DFT results

compound & symmetry & case & expt. & theory & remark & result \\
\hline
CrRh & Pmma & - & - & LDA & - & density of states within about 0.2 eV of the Fermi level 1.026 states/eV per atom; mean Fermi velocity 3.441 10⁵ m/s \\
CaAgZnSi$_{2}$ & I-4m2 & +1.5% biaxial strain in the (001) plane & - & HSE06 & - & density of states within about 0.2 eV of the Fermi level 0.158 states/eV per atom; energy relative to the unstrained cell 4.009 meV/atom; mean in-plane stress, positive in tension 2.139 GPa \\
HfPdZn$_{4}$ & P4/mmm & - & - & N12 & - & density of states within about 0.2 eV of the Fermi level 0.458 states/eV per atom \\
SrCu2 & I41/amd & - & - & vdW-DF-C09 & - & density of states within about 0.2 eV of the Fermi level 0.412 states/eV per atom \\
AuCu$_{2}$Zn & I-4m2 & - & - & HSE06 & - & density of states within about 0.2 eV of the Fermi level 0.231 states/eV per atom; mean Fermi velocity 14.16 10⁵ m/s \\
LaAgSi & I41md & on the lattice of LaZnSi & - & HSE06 & - & density of states within about 0.2 eV of the Fermi level 0.515 states/eV per atom \\
Ba$_{2}$MgInZn$_{2}$Ga$_{4}$ & C222 & -0.5% biaxial strain in the (001) plane & - & PBEsol+D3(BJ) & doubtful & density of states within about 0.2 eV of the Fermi level 0.424 states/eV per atom \\
CdAg & I4$_{1}$/amd & on the lattice of AuAg & - & HSE12s & - & density of states within about 0.2 eV of the Fermi level 0.257 states/eV per atom; mean Fermi velocity 14.20 10⁵ m/s \\
RuSi$_{2}$ & I4/mcm & - & - & TM & - & density of states within about 0.2 eV of the Fermi level 0.426 states/eV per atom \\
NiAuSn2 & P-3m1 & - & - & LDA & - & density of states within about 0.2 eV of the Fermi level 0.421 states/eV per atom; mean Fermi velocity 7.749 10⁵ m/s \\
Co$_{5}$Si & Cmmm & - & - & MS-B86bl & - & density of states within about 0.2 eV of the Fermi level 0.724 states/eV per atom; spin polarisation near the Fermi level -56.56 %; largest spin moment on one atom 1.607 μB \\
Mg$_{2}$Ge & P4/nmm & - & - & LDA & - & density of states within about 0.2 eV of the Fermi level 0.284 states/eV per atom \\
Ba$_{2}$ZrNbO$_{6}$ & Fm-3m & - & - & HSE06 & - & density of states within about 0.2 eV of the Fermi level 0.174 states/eV per atom \\
Li2AuSi & F-43m & on the lattice of Li2AuGe & - & r²SCAN+SOC & - & density of states within about 0.2 eV of the Fermi level 0.257 states/eV per atom; mean Fermi velocity 9.369 10⁵ m/s \\
γ-MoC & P-6m2 & +2% biaxial strain in the (0001) plane, other dimensions held & - & HSE03 & - & density of states within about 0.2 eV of the Fermi level 0.180 states/eV per atom; mean Fermi velocity 5.956 10⁵ m/s; energy relative to the unstrained cell 22.63 meV/atom; mean in-plane stress, positive in tension 16.94 GPa \\
Ta$_{2}$VSiC$_{4}$ & P3m1 & - & - & PBEsol & - & density of states within about 0.2 eV of the Fermi level 0.537 states/eV per atom; shear modulus (Hill average) 69.87 GPa; Young's modulus (Hill average) 189.0 GPa; elastic constant C11 325.8 GPa; elastic constant C12 136.7 GPa; elastic constant C13 165.9 GPa \\
CeCuGe & P6$_{3}$/mmc & -1.6% biaxial strain in the (0001) plane & unstrained CeCuGe (P63/mmc): ordered moment 1.11 μB (for Ce, 1.5 K, neutron powder diffraction) & HSE06 & - & density of states within about 0.2 eV of the Fermi level 0.180 states/eV per atom; spin polarisation near the Fermi level 49.38 %; largest spin moment on one atom 0.997 μB; energy relative to the unstrained cell 6.834 meV/atom; mean in-plane stress, positive in tension -3.213 GPa \\
CdSc$_{3}$C & Pm-3m & - & - & r2SCAN & - & density of states within about 0.2 eV of the Fermi level 1.140 states/eV per atom \\
TaCr2Mn & F-43m & - & - & HSE06 & - & density of states within about 0.2 eV of the Fermi level 0.298 states/eV per atom; mean Fermi velocity 3.279 10⁵ m/s \\
Ti$_{2}$IrSi$_{2}$ & P4/mbm & - & - & HSE06 & - & density of states within about 0.2 eV of the Fermi level 0.320 states/eV per atom \\
Mo2CoP & Amm2 & - & - & r2SCAN & - & density of states within about 0.2 eV of the Fermi level 0.285 states/eV per atom; mean Fermi velocity 2.612 10⁵ m/s; Drude plasma energy (mean over directions) 2.009 eV; resistivity times mean free path, ρλ (mean over directions) 47.27 10⁻¹⁶ Ω m² \\
B19 WIr & - & -0.75% biaxial strain in the (100) plane & - & r2SCAN & - & density of states within about 0.2 eV of the Fermi level 0.579 states/eV per atom; mean Fermi velocity 6.166 10⁵ m/s; energy relative to the unstrained cell 3.724 meV/atom; mean in-plane stress, positive in tension -5.598 GPa \\
Y2FeZnC & P4/mmm & +3.6% uniaxial strain along [110] & - & HSE06 & - & density of states within about 0.2 eV of the Fermi level 0.338 states/eV per atom; energy relative to the unstrained cell 8.265 meV/atom; uniaxial stress, positive in tension 4.190 GPa \\
NiAu2CuSn2 & Immm & - & - & WC & - & density of states within about 0.2 eV of the Fermi level 0.441 states/eV per atom \\
MgY$_{2}$ScN & P4/mmm & - & - & PBEsol & - & density of states within about 0.2 eV of the Fermi level 0.718 states/eV per atom; shear modulus (Hill average) 57.38 GPa; Young's modulus (Hill average) 139.6 GPa; elastic constant C11 154.0 GPa; elastic constant C12 26.43 GPa; elastic constant C13 56.01 GPa \\
VMo & Imma & on the lattice of NbMo & - & LDA & - & density of states within about 0.2 eV of the Fermi level 0.933 states/eV per atom; mean Fermi velocity 3.940 10⁵ m/s \\
omega-phase Ti & - & - & - & AM05 & - & density of states within about 0.2 eV of the Fermi level 1.007 states/eV per atom; mean Fermi velocity 2.278 10⁵ m/s \\
ScTi$_{5}$ & P-62m & on the lattice of ScHf5 & - & LDA & - & density of states within about 0.2 eV of the Fermi level 1.651 states/eV per atom \\
Hf$_{2}$MoCu & Fm-3m & - & - & r2SCAN & - & density of states within about 0.2 eV of the Fermi level 0.663 states/eV per atom; mean Fermi velocity 4.321 10⁵ m/s; shear modulus (Hill average) 64.01 GPa; Young's modulus (Hill average) 169.1 GPa; elastic constant C11 228.3 GPa; elastic constant C12 121.8 GPa \\
V$_{3}$W$_{2}$Al & P4/mmm & - & - & r²SCAN+SOC & - & density of states within about 0.2 eV of the Fermi level 0.717 states/eV per atom \\
Ti$_{2}$Cr & Cmcm & - & - & HSE06 & - & density of states within about 0.2 eV of the Fermi level 0.863 states/eV per atom \\
Pt$_{2}$Ni$_{2}$CuRu$_{3}$ & Fmmm & - & - & PBEsol & - & density of states within about 0.2 eV of the Fermi level 1.534 states/eV per atom \\